Formula & System & Method & Cell volume per atom [Å³/atom] & measured \\
\hline
wurtzstannite Cu$_2$ZnSnS$_4$ & at 4 gigapascals & PBEsol & 18.6 & Cu2ZnSnS4 (I-4) at ambient pressure: volume = 20.02 Å³/atom (293 K, diffraction) \\